DFT results

r²SCAN gives Ta2W (I4/mmm) an elastic Debye temperature of 241.4 K.
rVV10 gives NaGaAs (C2/m) (+3.38% shear strain between [001] and [010]) an energy relative to the unstrained cell of 0.996 meV/atom and a shear stress of 0.388 GPa.
GGA-PBEsol gives Ca2CdZn3Se6 (P3m1) a volume of 26.9 Å³ per atom.
DFT-LDA gives tetragonal Ni₂AuSi (P4/mmm, tetragonal) a calculated band gap of 0.00 eV.
AM05 gives HfNb2C3 (P-3m1) a density of states within about 0.2 eV of the Fermi level of 0.300 states/eV per atom.
r²SCAN gives LaAuGa6 (P4/mmm) a lowest optical phonon at the zone centre (negative if imaginary) of 49.71 cm⁻¹.
LAK gives tetragonal K₂AlGaSe₄ (I4̄, tetragonal) an electron effective mass of 0.32 electron masses.
vdW-DF2 predicts that cubic HfPdCuGa (F4̄3m, cubic) (remark: without LO-TO splitting) has a highest zone-center phonon of 135 cm⁻¹.
rVV10 gives hexagonal CdHgSeTe (P6̄m2, hexagonal) (remark: without LO-TO splitting) a highest zone-center phonon of 144 cm⁻¹.
SevenNet-l3i5+D3(BJ) (machine-learned potential) gives monoclinic Mo₂SSe₂Te (Pm, monoclinic) (ε_biax = +2% in the (001) plane) (remark: without LO-TO splitting) a highest zone-center phonon of 358 cm⁻¹.
MS0 predicts that MgZn2S3 (R3m) has a formation energy of -1.08 eV per atom.
HSE gives tetragonal KAu₂P₂ (I4/mmm, tetragonal) a formation energy of -0.13 eV per atom.
DD-r2SCANH gives monoclinic TlAuI₂ (C2/m, monoclinic) a calculated band gap of 3.02 eV.
r²SCAN gives hexagonal aluminum antimonide (P6₃/mmc, hexagonal) a volume of 23.4 Å³ per atom. Measurements on AlSb (F-43m) find a volume of 28.86 Å³/atom (diffraction).
MACE-MPA-0 (machine-learned potential) predicts that rhombohedral LuZrN₂ (R3̄m, rhombohedral) has a formation energy of -1.87 eV per atom.
GGA-PBEsol gives orthorhombic Ba₂MgSe₃ (Immm, orthorhombic) a refractive index at 193 nm of 1.876, an extinction coefficient at 193 nm of 2.001 and a long-wavelength refractive index (mean over directions) of 2.488.
GGA-PBEsol predicts that CdSbAs (P3m1) has a volume of 24.0 Å³ per atom.
SevenNet-l3i5 (machine-learned potential) predicts that MgScCu4 (F-43m) (+2% uniaxial strain along [111], other dimensions held) has a lowest optical phonon at the zone centre (negative if imaginary) of 87.85 cm⁻¹.
MACE-MPA-0 (machine-learned potential) gives trigonal Cu₂In₃ (P3̄m1, trigonal) a formation energy of 0.05 eV per atom.
r²SCAN predicts that tetragonal Y₃Au₂In (P4/mmm, tetragonal) (ε_biax = -1% in the (100) plane) has a density of states within about 0.2 eV of the Fermi level of 0.564 states/eV per atom, an energy relative to the unstrained cell of 1.541 meV/atom and a mean in-plane stress, positive in tension of -1.026 GPa.
DFT-LDA predicts that cubic Mn₃Co (Pm3̄m, cubic) (remark: doubtful) has a formation energy of -0.06 eV per atom.
PET-OMat-S (machine-learned potential) gives TaMoNiPt (Pmmm) a shear modulus (Hill average) of 94.66 GPa, a Young's modulus (Hill average) of 249.7 GPa, a Poisson's ratio (Hill average) of 0.319, a longitudinal speed of sound in a polycrystal of 4.903 km/s, a transverse speed of sound in a polycrystal of 2.529 km/s and an elastic Debye temperature of 342.7 K.
PET-OMAD-S (machine-learned potential) predicts that monoclinic ZnInAl₃ (Cm, monoclinic) (remark: doubtful) has a shear modulus (Hill average) of 20.21 GPa, a Young's modulus (Hill average) of 54.63 GPa, a Poisson's ratio (Hill average) of 0.351, a longitudinal speed of sound in a polycrystal of 4.408 km/s, a transverse speed of sound in a polycrystal of 2.111 km/s and an elastic Debye temperature of 264.3 K.
SCAN gives tetragonal beryllium selenide (P4₂/mnm, tetragonal) (uniaxially strained by -2% along [001]) an energy relative to the unstrained cell of 3.453 meV/atom and a uniaxial stress, positive in tension of -3.095 GPa.